K2Co(SeO4)2·2H2O (P-1): calculated and measured properties

Volume. Calculations give 13.42 Å³/atom with PET-OMat-S (machine-learned potential), 12.51 Å³/atom with PBEsol and 12.51 Å³/atom with r2SCAN+U. In the lab it is 12.52 Å³/atom (diffraction).